Calculated properties

Cs2CoNbS4 (space group P-1) | r2SCAN+rVV10 | volume 30.0 Å³/atom
SrBi3O4Cl3 (space group I4mm) | r2SCAN+rVV10 | volume 18.8 Å³/atom
thallium(I) periodate (TlIO₄) (space group I4₁/a) | r²SCAN | volume 18.4 Å³/atom
KCo(CO₃)(PO₄) (space group P1̄) | r2SCAN+U | volume 12.2 Å³/atom
Ti₆Ni₅Ga (space group P1̄) | r²SCAN | volume 13.8 Å³/atom
CrFe₂Ni (space group I4̄m2) | r²SCAN | volume 11.7 Å³/atom
Sn₂MoF₈ (space group P1̄) | r2SCAN+U+rVV10 | volume 15.2 Å³/atom
CaPuIrO₆ (space group P3̄1c) | r²SCAN | volume 13.8 Å³/atom
CaGaGe (space group Imm2) | r²SCAN | volume 22.2 Å³/atom; vs experiment: CaGaGe (P63/mmc): volume 22.31 Å³/atom (diffraction)
KCuPu₂S₄ (space group Cmcm) | r²SCAN | volume 24.0 Å³/atom
TiCoNi₂ (space group Amm2) | r²SCAN | volume 11.4 Å³/atom
Ba3Sb2O (space group Cmcm) | r2SCAN+rVV10 | volume 33.7 Å³/atom; vs experiment: Ba3Sb2O (Pbam): volume 33.35 Å³/atom (293 K, diffraction)
Y₃PSe₂ (space group P3̄m1) | r²SCAN | volume 23.6 Å³/atom
LiScAgIn (space group F4̄3m) | r²SCAN | volume 18.3 Å³/atom
tin(II) sulfide (SnS) (space group R3m) | r2SCAN+rVV10 | volume 24.5 Å³/atom; vs experiment: SnS (Pnma): volume 24.19 Å³/atom (diffraction)
SiPI (space group Pca2₁) | r2SCAN+rVV10 | volume 28.5 Å³/atom
Tl2TeI2Cl4 (space group I4/m) | r2SCAN+rVV10 | volume 32.0 Å³/atom
KAsSeS (space group Cc) | r2SCAN+rVV10 | volume 29.1 Å³/atom
In2Ga2Sn (space group C2/m) | r²SCAN | volume 23.8 Å³/atom
Ag2Ga3 (space group C2/c) | r²SCAN | volume 18.4 Å³/atom
Mg₅Rh₂Au (space group Pbam) | r²SCAN | volume 16.7 Å³/atom
SnTc(PO₄)₂ (space group C2/m) | r²SCAN | volume 13.0 Å³/atom
Sr₃GaAs₃ (space group Pnma) | r2SCAN+rVV10 | volume 28.4 Å³/atom; vs experiment: volume 28.54 Å³/atom (200 K, diffraction)
LiPbBrF₂ (space group Cmcm) | r²SCAN | volume 19.0 Å³/atom